Computed values

- MgCdHg3S5 in No. 160: BEEF-vdW (remark: doubtful: the gap is so narrow that the bands may be inverted) effective mass of electrons 0.05 m_0
- SrB2Se4 in No. 66: DFT (PBEsol) (remark: doubtful) directional harmonic mean hole mass ⟨1/mh*⟩⁻¹ 0.547 m_0
- 2H-tin(IV) sulfide in No. 164, +1.5% shear, axes [11-20] and [1-100]: PBE0 computed energy band gap 2.8 eV; vs lab value: unstrained SnS2 (CdI2 type, P-3m1): band gap 2.21 eV (indirect, optical absorption)
- NiPtAg2O4 in No. 10, under uniaxial strain of +1.5% in the [010] direction: BEEF-vdW V/N 14 Å³ per atom
- Sr2TiPbO6 in No. 225, same cell size and shape as Ba2TiPbO6: DFT (PBEsol) lowest q = 0 optical phonon frequency ν_opt (minus sign if imaginary) -162.6 cm-1, direction-averaged optical dielectric constant 5.825, orientationally averaged refractive index in the long-wavelength limit 2.413, linear birefringence (e-ray index minus o-ray index) 0.000
- InGa4PBi4 in R3m, on the lattice of InGa4PSb4: PET-OMat-S (machine-learned potential) (remark: without LO-TO splitting) highest Γ-point phonon frequency 310 cm-1
- Ag2HfBr6 in No. 162: vdW-DF2 V/N 32 Å³ per atom
- Sc3AlN4 in No. 12: r2SCAN meta-GGA V/N 11 Å³ per atom
- Ca2SrSn2O7 in No. 139: BEEF-vdW directional harmonic mean hole mass ⟨1/mh*⟩⁻¹ 1.282 m_0
- MgSnPAs in No. 24: PET-MAD-S 1.6 (machine-learned potential) lowest q = 0 optical phonon frequency ν_opt (minus sign if imaginary) 78.22 cm-1, average lattice thermal conductivity at room temperature 12.64 W m⁻¹ K⁻¹, isotropic average of the lattice thermal conductivity tensor at room temperature in the absence of isotopic disorder 13.08 W m⁻¹ K⁻¹
- GaAl4AsSb4 in No. 160, -3% equibiaxial strain in (0001): DFT (PBEsol) lowest q = 0 optical phonon frequency ν_opt (minus sign if imaginary) 34.48 cm-1
- OsNi5 in No. 65: MACE-MPA-0 (machine-learned potential) lowest q = 0 optical phonon frequency ν_opt (minus sign if imaginary) 141.2 cm-1
- zinc-blende InSb in F-43m: SCAN0 computed lowest direct band-gap energy E_dir 0.890 eV; vs lab value: band gap 0.16 eV
- ZrPtSe3Te in No. 156: LDA+SOC computed energy band gap 0.0 eV
- Na2SrGeCl6 in No. 146: BLYP computed energy band gap 4.2 eV
- silver cadmium iodide in No. 121, -2.4% equibiaxial strain in (100): vdW-DF-cx computed energy band gap 1.6 eV
- Fe2CoPtNi2 in No. 99: DFT (PBEsol) E_f 0.0 eV/atom
- Al2TeSBr2 in No. 2: r2SCAN+D4 (remark: doubtful) effective mass of electrons 0.47 m_0
- ZrSnO4 in No. 65, superlattice with 1/1 periodicity: DD-r2SCANH computed energy band gap 4.9 eV
- ZnMg3SeTe2S in Pm: r2SCAN meta-GGA E_f -1.1 eV/atom
- MgSc2Cd in P4/mmm, on the lattice of MgSc2In: HSE06 hybrid DFT (remark: without LO-TO splitting) highest Γ-point phonon frequency 273 cm-1
- YRh2GeAs in No. 107: HSE06 hybrid DFT N(E) within ~0.2 eV of EF 0.362 states/eV per atom, Voigt–Reuss–Hill shear modulus 73.39 GPa, modulus of elasticity (Hill average) 189.9 GPa, C11 241.0 GPa, C12 100.8 GPa, C13 112.9 GPa
- L12 Pt3Al, -3.6% equibiaxial strain in (001): MEAM (force field) E_strained − E_unstrained 39.26 meV atom⁻¹, mean in-plane normal stress in the tension-positive convention -13.18 GPa
- Ca3GeN3 in No. 148: HLE17 directional harmonic mean hole mass ⟨1/mh*⟩⁻¹ 1.326 m_0
- Ta2HfC3 in No. 71: DFT (PBEsol) V/N 11 Å³ per atom
- In2SbPS6 in No. 31: PET-OMAD-S (machine-learned potential) lowest q = 0 optical phonon frequency ν_opt (minus sign if imaginary) -145.8 cm-1
- Rh2CuSi in No. 225: DFT (PBEsol) E_f -0.6 eV/atom
- MgCdZn2Te4 in Amm2: DFT (PBEsol) effective mass of electrons 0.09 m_0
- antiperovskite Mn4N in Pm-3m, +1.5% uniaxial strain along [001], other dimensions held: r2SCAN meta-GGA (remark: without LO-TO splitting) highest Γ-point phonon frequency 573 cm-1
- SiGe2S6 in Fdd2: DFT (PBEsol) (remark: doubtful: two programs disagree under PBEsol) V/N 27 Å³ per atom
- Cu5InTe in No. 123: MACE-MPA-0 (machine-learned potential) bulk modulus 87 GPa
- LaPd5Sn2 in No. 139: LAK N(E) within ~0.4 eV of EF 0.293 states/eV per atom